At the DFT (PBE) level, orthorhombic Fe4Co3Ni (Cmmm) shows a cell volume per atom of 11.5 Å3/atom. At the DFT (PBE) level, tetragonal Hf4Ni4Si7 (I4/mmm) shows a cell volume per atom of 14.1 Å3/atom. According to SCAN, sudburyite (palladium monoantimonide) (P6_3/mmc) (4 GPa) has a cell volume per atom of 19.7 Å3/atom. In the lab, PdSb (P63/mmc) at ambient pressure shows a volume of 20.10 Å³/atom (diffraction). At the DFT (PBEsol) level, tetragonal LiCu4PAs2 (P4/mmm) shows a cell volume per atom of 18.9 Å3/atom. According to PW91, tetragonal SrSc2PbO6 (P4/mmm) (9 GPa) has a cell volume per atom of 13.3 Å3/atom. At the DFT (PBEsol) level, trigonal GaVC2 (P3m1) (uniaxial strain ∥ [0001]: +3%) shows a cell volume per atom of 11.7 Å3/atom. At the DFT (PBEsol) level, tetragonal Nb2Cr2CN (P4mm) (uniaxial strain ∥ [100]: +3%) shows a cell volume per atom of 11.2 Å3/atom. According to DFT (PBE), trigonal Ti3W3Al2C4 (P-3m1) (-2.25% biaxial strain parallel to (10-10)) has a cell volume per atom of 12.0 Å3/atom. At the DFT (r2SCAN) level, monoclinic Bi2RuFeO6 (C2/m) (4.5 GPa) shows a cell volume per atom of 12.3 Å3/atom. According to PET-OMat-S (machine-learned potential), monoclinic La4Y2O9 (C2/m) (-1.5% biaxial strain parallel to (001)) has a cell volume per atom of 15.3 Å3/atom. At the DFT (PBE) level, tetragonal MoH (P4_2/mmc) shows a cell volume per atom of 9.5 Å3/atom. At the DFT (PBE) level, rhombohedral ordered GaP0.6As0.4 (R3m) (-1.5% biaxial strain parallel to (0001)) shows a cell volume per atom of 21.4 Å3/atom. According to DFT (LDA), rhombohedral GaBP2 (R3m) has a cell volume per atom of 15.4 Å3/atom. At the SevenNet-l3i5 (machine-learned potential) level, KBiF6 (P42/mcm) shows a cell volume per atom of 18.8 Å3/atom. Experiment gives KBiF6 (P-4c2) a volume of 17.33 Å³/atom (diffraction). At the rigid-ion Morse (force field) level, tetragonal Sr2SnZrO6 (P4/mmm) shows a cell volume per atom of 13.9 Å3/atom. At the PBE+D3(BJ) level, monoclinic ordered WSe1.25Te0.75 (Cm) shows a cell volume per atom of 21.6 Å3/atom.